First-principles data

PbMgSe2 (R-3m); r2SCAN+rVV10; ρ 6.57 g cm⁻³; energy of cohesion 3.61 eV/atom
AlSiTe3 (R-3); rev-vdW-DF2; total magnetic moment per atom 0.00 μB per atom
KPb4LaSe6 (I41/amd); r2SCAN+rVV10; volume 29.6 Å³ per atom
YAg3In2 (P-3m1); r²SCAN; bandwidth of hyperbolic dispersion 0.00 eV; C* value in CIELAB colour space 5; lightness in CIE L*a*b* colour space 82; colour coordinate a* 1; yellowness (b*) 5; smallest principal plasma frequency ħω_p 4.92 eV
wurtzite-stannite Cu2CdGeS4 (Pmn21); r²SCAN; highest principal lattice thermal conductivity (LTC) at 300 K from an r2SCAN phonon BTE calculation 4.86 W/m·K
antiperovskite Ca3SnO (Pm-3m); r²SCAN; volume 22.4 Å³ per atom [experiment: volume = 22.59 Å³/atom (diffraction)]
Li4Zr3S8 (R-3m); HSE06; computed Eg 1.92 eV
PtSbAs (Pca21), temperature: 300; HSE06; relative contribution of four-phonon processes to the scattering of heat-carrying modes at 300 K, from the Boltzmann transport equation with HSE06 2.5 %; phonon mean free path at 50% cumulative lattice thermal conductivity at 300 K (BTE, HSE06) 180.1 nm
Ca3GeCl3 (Pm-3m); r2SCAN+rVV10; a-axis plasma frequency 2.45 eV; ħω_p,b 2.45 eV; c-axis plasma frequency 2.45 eV; highest Drude plasma frequency along any direction 2.45 eV
GeO2 (Pn-3m); B3LYP; computed Eg 3.42 eV [experiment: GeO2 (rutile, P42/mnm): band gap = 4.6 eV]
LiAl7 (P4/mmm); r²SCAN; total magnetic moment per atom 0.00 μB per atom
Zr3C2N (P-3m1); PBEsol; electrical resistivity at 300 K 11.6 uOhm cm
Ba2ZnTaO6 (Fm-3m); r2SCAN+rVV10, from the Fermi surface; mean intraband plasma frequency 2.35 eV
Al6O3(PO4)4 (C2); PBE0; volume 13.1 Å³ per atom
Al3(As4O6)(AsO4)3 (P-43n); r²SCAN; elastic shear modulus 24 GPa; Young modulus 63 GPa
NbGa2Al (I4/mmm); r²SCAN; total magnetic moment per atom 0.00 μB per atom